DFT results

With vdW-DF3-opt2, we obtain for Si3GeSn2 in P3m1 (-0.75% biaxial strain in the (0001) plane) a volume of 25 Å³/atom.
With HSEsol, we obtain for PtSb2 in Fm-3m, #225 a volume of 23 Å³/atom. When PtSb2 (Pa-3) is measured, the volume is 22.28 Å³/atom (diffraction).
With MACE-MPA-0 (machine-learned potential), we obtain for ZrPd5 in Cmmm, #65 a volume of 16 Å³/atom.
Calculations on 3R-TaSe2 with vdW-DF-cx yield a volume of 22 Å³/atom. In the lab, TaSe2 (P63/mmc) shows a volume of 21.75 Å³/atom (diffraction).
Calculations on ZrOHI in R-3m (at 4 GPa) with DFT-LDA yield a volume of 14 Å³/atom.
With DFT (r2SCAN), we obtain for K4InI4Br in Cm a volume of 43 Å³/atom.
With DFT (PBEsol), we obtain for Au2Pd2SnSb in I4mm, #107 a volume of 19 Å³/atom.
Calculations on La2Y2PSbBi2 in P2/m with BEEF-vdW yield a volume of 32 Å³/atom.
Calculations on Sc3Mo in Immm, #71 with rMS-RPBEl yield a volume of 21 Å³/atom.
With r²SCAN+SOC, we obtain for Hf2Al in I4/mcm, #140 a volume of 20 Å³/atom.
With DFT (r2SCAN), we obtain for Cu2CdSiS2Te2 in C2 (-1% uniaxial strain along [001]) a volume of 23 Å³/atom.
Calculations on ZnIn2SnO6 in R3, #146 ([0001] axis strained uniaxially by -2.4%) with PBEsol+D3 yield a volume of 12 Å³/atom.
With r²SCAN+rVV10+SOC, we obtain for MgSbO2F in P21/m, #11 ([001] axis strained uniaxially by +1%) a volume of 13 Å³/atom.
With MS0, we obtain for Ca2Au3Ga in Pmm2, #25 (remark: doubtful: it relaxed to a cell whose proportions differ from the given one's by over 8%) a volume of 23 Å³/atom.
With MACE-MPA-0 (machine-learned potential), we obtain for RbTl2NbSe4 in I-42m (at 1 GPa) a volume of 31 Å³/atom.
With HSE06+D3(BJ), we obtain for VSnS2Se2 in P-3m1, #164 (+2% (0001) biaxial strain) a volume of 21 Å³/atom.